Simulation summary

| Crystal | Symmetry | experiment | Theory | Volume [Å³ per atom] |
|---|---|---|---|---|
| TaW₇ | P4/mmm, no. 123 | - | HSE06 | 16.0 |
| MgSiO₃ post-perovskite | - | MgSiO3 (Pbca): volume = 10.42 Å³/atom (diffraction) | PBEsol | 8.2 |
| ordered CdSe₀.₂₅Te₀.₇₅ | P3m1, no. 156 | - | PET-OMat-S (machine-learned potential) | 34.7 |
| CuAlBr₄ | I4̄, no. 82 | CuAlBr4 (P-42c): volume = 29.04 Å³/atom (293 K, diffraction) | mBEEF | 31.5 |